DFT results

At the GGA-PBEsol level, MgPt3 [Cmmm] shows an average volume per atom of 15.0 A^3/atom. Measurements on MgPt3 (P4/mmm) find a volume of 14.00 Å³/atom (diffraction).

According to GGA-PBEsol, rock-salt ScAs [Fm-3m] has an average volume per atom of 19.9 A^3/atom. Measurements on it find a volume of 20.39 Å³/atom (diffraction).

According to r2SCAN+SOC, PdGa5Nb2 [C222] has an average volume per atom of 15.8 A^3/atom.

According to rVV10, CO2 (carbon dioxide) [P42/mnm] (remark: doubtful: two programs disagree under rVV10) has an average volume per atom of 14.0 A^3/atom. Measurements on CO2 (Pa-3) find a volume of 14.82 Å³/atom (150 K, diffraction).

According to GGA-PBEsol, BiMgKBr6 [P312] has an average volume per atom of 34.8 A^3/atom.

According to PET-MAD-S 1.6 (machine-learned potential), ordered Zr2Se0.5S0.5 [P-6m2] has an average volume per atom of 21.2 A^3/atom.

According to LAK, MgCsRbBrCl3 [I4mm] has an average volume per atom of 31.1 A^3/atom.

At the r²SCAN level, NbTi3N4 [Pmm2] (remark: doubtful) shows an average volume per atom of 10.1 A^3/atom.